Computed values

formula	space group	system	theory	volume [Å³/atom]	expt.
tetragonal CsO2	I4/mmm	-2.4% biaxial strain in the (001) plane	r2SCAN	22.1	unstrained CsO2 (I4/mmm): volume = 24.55 Å³/atom (diffraction)
In2CuSn intermetallic	C2/m	at 0.5 GPa	PBEsol	21.6	-